- YPbPS (P4/mmm, No. 123), (001) in-plane biaxial strain of +2.4%, no out-of-plane cell relaxation: DFT-PBE mean distance to the nearest neighbour 2.917 Å, shortest distance from S to its first shell of neighbours 2.917 Å, longest distance from S to its first shell of neighbours 2.973 Å
- Sn2SSe, isolated sheet: DFT-HSE06 ionization energy 4.4 eV
- Sn2ZrTiO6 (Pmm2, No. 25), +2% strain applied along the [001] axis: DFT-PBE theoretical band gap 1.6 eV
- Pb2HfRuO6 (P4/mmm, No. 123): DFT-PBE density of states within about 0.2 eV of the Fermi level 0.470 states/eV per atom
- TiW (Cmmm, No. 65), -1% (001) biaxial strain: DFT-PBEsol lattice constant a 3.109 Å, lattice constant b 4.474 Å, lattice constant c 4.460 Å, density 12.40 g/cm³, mean distance to the nearest neighbour 2.718 Å, shortest distance from Ti to its first shell of neighbours 2.718 Å
- GaAl6N7 (R3m, No. 160), (0001) in-plane biaxial strain of +3%, no out-of-plane cell relaxation: DFT-PBEsol electron effective mass 0.25 electron masses
- Ag3Au3Sn2 (P-6m2, No. 187): DFT-PBEsol formation energy -0.1 eV per atom
- Ti3SiO8 (C2/m, No. 12), -2% (001) biaxial strain: PET-OMat-S+D3(BJ) (machine-learned potential) energy relative to the unstrained cell 9.101 meV/atom, mean in-plane stress, positive in tension -7.177 GPa
- SrPbTi2O6 (P4/mmm, No. 123), -1% strain applied along the [001] axis: DFT-PBE energy relative to the unstrained cell 0.984 meV/atom, uniaxial stress, positive in tension -2.491 GPa
- InGaSe2 (P3m1, No. 156), -3% strain applied along the [11-20] axis: rev-vdW-DF2 hole mass (harmonic mean over directions) 0.157 m_e, energy relative to the unstrained cell 5.419 meV/atom, uniaxial stress, positive in tension -2.118 GPa
- Sc2AlN3 (Immm, No. 71), -3% (001) biaxial strain: DFT (LDA) volume 10 Å³ per atom
- 4H-tin(IV) sulfide: PBE+D3 volume 23 Å³ per atom
- BaSrHf2O6 (P4/mmm, No. 123), +2% strain applied along the [110] axis: DFT-PBEsol volume 14 Å³ per atom
- Ta4VC5 (I4/mmm, No. 139): PET-OMAD-S (machine-learned potential) shear modulus (Hill average) 165.2 GPa, Young's modulus (Hill average) 418.5 GPa, elastic constant C11 520.3 GPa, elastic constant C12 261.7 GPa, elastic constant C13 136.0 GPa, elastic constant C33 586.9 GPa
- L12 VIr3: DFT-PBEsol density 19.05 g/cm³, mean distance to the nearest neighbour 2.684 Å, lattice constant a 3.796 Å, mean distance from the V site to its 12 nearest neighbours 2.684 Å; vs expt.: a = 3.81 Å (diffraction)
- Sn2HgSeTe2 (P3m1): DFT-PBE density 7.161 g/cm³, mean distance to the nearest neighbour 3.064 Å, lattice constant a 4.408 Å, lattice constant c 10.64 Å, mean distance from the Hg site to its 6 nearest neighbours 3.069 Å
- Gd2O3 (P-4m2): WC largest spin moment on one atom 6.882 μB
- Cu2NiSn (F-43m, No. 216): DFT-PBE formation energy 0.0 eV per atom; vs expt.: Cu2NiSn (alloy, Fm-3m): formation enthalpy -56.39 kJ/mol (298 K, tin solution drop calorimetry)
- elemental rubidium (Rb) (Im-3m, No. 229), +2% strain applied along the [001] axis: RPBE density of states within about 0.2 eV of the Fermi level 0.927 states/eV per atom, mean Fermi velocity 7.402 10⁵ m/s, energy relative to the unstrained cell -0.237 meV/atom, uniaxial stress, positive in tension -0.018 GPa
- PdPtGeSi (Pm, No. 6), +0.5% (001) biaxial strain: SCAN density of states within about 0.2 eV of the Fermi level 0.236 states/eV per atom
- NaPt3C (P6/mmm): SevenNet-0 (machine-learned potential) elastic constant C11 234.0 GPa, elastic constant C12 130.1 GPa, elastic constant C13 135.3 GPa, elastic constant C33 386.5 GPa, elastic constant C44 -12.91 GPa
- Al3InP4 (P-43m), +1% biaxial strain in the (001) plane, other dimensions held: GFN1-xTB (tight binding) lowest optical phonon at the zone centre (negative if imaginary) 82.13 cm⁻¹
- L10 NiCu (P4/mmm, No. 123), +3% (100) biaxial strain: DFT-PBE (remark: doubtful) density of states within about 0.2 eV of the Fermi level 1.220 states/eV per atom, mean in-plane stress, positive in tension 8.457 GPa
- Hf3SiO8 (I-42m, No. 121): DFT-PBEsol electron effective mass 1.34 electron masses